Calculated properties

compound & space group & system & theory & remark & result & experimental value \\
\hline
ordered Mo$_{0.5}$W$_{0.5}$C & Pmc2$_{1}$ & 2/2 SL & DFT-LDA & - & average DOS within approximately ±0.4 eV of the Fermi level 0.191 states/eV per atom & - \\
ordered Sc$_{0.5}$Ga$_{0.5}$N & R-3m & - & DFT (PBEsol) & - & minimum optical phonon frequency ω$_{min}$ at the Γ point (imaginary modes negative) 134.7 cm⁻¹; directionally averaged lattice thermal conductivity κ$_{L}$ at 300 K 10.52 W/(m K); in-plane (⊥ c) lattice thermal conductivity at 300 K 11.27 W/(m K); lattice thermal conductivity κ$_{L}$ along c at 300 K 9.018 W/(m K); average lattice thermal conductivity of the isotopically pure crystal at 300 K 10.57 W/(m K) & - \\
InGaAlAs$_{3}$ & Imm2 & - & DFT (PBEsol) & - & reciprocal of the direction-averaged inverse hole effective mass 0.086 m_0; G$_{VRH}$ 35.12 GPa; Young's modulus E in the Hill approximation 89.33 GPa; Poisson's ratio ν$_{H}$ in the Hill approximation 0.272; empirical-model Hv 5.304 GPa & - \\
ZrTaC2 & P4/nmm & 2 + 2 superlattice & DFT (PBE) & - & average DOS within approximately ±0.4 eV of the Fermi level 0.259 states/eV per atom & - \\
Rb2PtC2 & P-3m1 & +1.5% biaxial strain in the (0001) plane & DFT (PBEsol) & - & electron band mass 0.27 m_0 & - \\
delafossite silver indium oxide & R-3m & biaxial ε$_{∥}$ = +0.5%, (0001) plane & SCAN & - & strain-induced change in total energy 0.141 meV per atom; average in-plane normal stress (+ tensile, − compressive) 1.042 GPa & - \\
zircon-type lutetium(III) phosphate & I4$_{1}$/amd & under 6 GPa & PBE+D3 & - & computed E$_{g}$ 6.38 eV & LuPO4 (I41/amd) at ambient pressure: band gap 8.3 eV \\
HfMoN & P3m1 & same cell size and shape as HfMoC & r2SCAN meta-GGA & - & average DOS within approximately ±0.2 eV of the Fermi level 0.346 states/eV per atom; mean magnitude of the group velocity on the Fermi surface 5.650 10⁵ m/s; free-carrier plasma energy averaged over all directions 4.659 eV; free-carrier plasma energy in the ab plane 4.491 eV; intraband plasma frequency ω$_{p}$ (E ∥ c) 4.978 eV; ρ × λ (directional average) 13.84 10⁻¹⁶ Ω m² & - \\
TiIr3 & I4/mmm & - & r2SCAN meta-GGA & - & single-crystal elastic constant C13 221.4 GPa; single-crystal elastic constant C33 505.9 GPa; single-crystal elastic constant C44 223.6 GPa; free-carrier plasma energy averaged over all directions 5.046 eV; free-carrier plasma energy in the ab plane 5.018 eV; intraband plasma frequency ω$_{p}$ (E ∥ c) 5.103 eV & - \\
ordered Hf$_{0.25}$Ti$_{0.75}$B$_{2}$ & P6/mmm & - & MS2 & doubtful: it includes the strain energy of another functional's geometry & ΔH$_{f}$ -1.03 eV per atom & - \\
NbTiCN & P3m1 & - & PET-OMat-S (machine-learned potential) & - & volume per atom 11.0 A^3/atom & - \\
cubic zinc monoselenide & - & biaxial ε$_{∥}$ = +1%, (001) plane & DFT (PBEsol) & - & volume per atom 22.5 A^3/atom & unstrained ZnSe (F-43m): volume 22.76 Å³/atom (diffraction) \\
rock-salt scandium monosulphide & Fm-3m & - & r2SCAN meta-GGA & without LO-TO splitting & highest phonon wavenumber at q = 0 (without LO–TO splitting) 316 cm⁻¹ & - \\
Mg2Sb & Fm-3m & - & DFT (PBEsol) & - & volume per atom 26.8 A^3/atom & - \\
ordered AlAs$_{0.5}$P$_{0.5}$ & R-3m & - & DFT (PBEsol) & - & ΔH$_{f}$ -0.30 eV per atom & - \\
2H-carborundum & P6$_{3}$mc & sheared by +1.5% between the [0001] and [11-20] axes & DFT (PBEsol) & - & reciprocal of the direction-averaged inverse hole effective mass 0.701 m_0; strain-induced change in total energy 1.084 meV per atom; shear stress component 2.259 GPa & unstrained SiC (4H, P63mc): hole mass 1 m_e (density-of-states) \\
cubic zirconium trialuminide & - & - & DFT (PBE) & - & average DOS within approximately ±0.2 eV of the Fermi level 0.458 states/eV per atom; G$_{VRH}$ 65.86 GPa; Young's modulus E in the Hill approximation 163.1 GPa; single-crystal elastic constant C11 178.5 GPa; single-crystal elastic constant C12 66.35 GPa; single-crystal elastic constant C44 73.32 GPa & ZrAl3 (phase not stated): Young's modulus 196 GPa (phase of the measured sample not explicitly stated) \\
α-quartz silicon(IV) oxide & - & biaxial ε$_{∥}$ = -1.5%, (0001) plane & DFT (PBEsol) & - & computed lowest direct bandgap 6.038 eV & unstrained SiO2 (P42/mnm): optical gap 8.75 eV (single crystal, 290 K, optical absorption threshold) \\
B2 RhY & Pm-3m & - & r2SCAN meta-GGA & - & ΔH$_{f}$ -0.90 eV per atom & formation enthalpy -152 kJ/mol \\
AlB$_{2}$N$_{2}$P & I-4m2 & biaxial ε$_{∥}$ = +2.4%, (001) plane & DFT-LDA & - & electron band mass 0.34 m_0 & - \\
ordered In$_{0.5}$Sc$_{0.5}$N & P-4m2 & - & PET-OMAD-S (machine-learned potential) & - & minimum optical phonon frequency ω$_{min}$ at the Γ point (imaginary modes negative) 154.8 cm⁻¹; directionally averaged lattice thermal conductivity κ$_{L}$ at 300 K 56.05 W/(m K); in-plane (⊥ c) lattice thermal conductivity at 300 K 65.70 W/(m K); lattice thermal conductivity κ$_{L}$ along c at 300 K 36.77 W/(m K); average lattice thermal conductivity of the isotopically pure crystal at 300 K 56.34 W/(m K) & - \\
K2PdBr4 & P4/mmm & +3% uniaxial strain along [001] & DFT (PBEsol) & doubtful & reciprocal of the direction-averaged inverse hole effective mass 3.503 m_0 & - \\
wurtzite aluminium nitride & P6$_{3}$mc & biaxial ε$_{∥}$ = -1%, (0001) plane & MEAM (force field) & - & strain-induced change in total energy 2.386 meV per atom; average in-plane normal stress (+ tensile, − compressive) -3.731 GPa & - \\
HfZr$_{2}$AlN$_{4}$ & I-4m2 & - & DFT (PBE) & - & computed E$_{g}$ 0.00 eV & - \\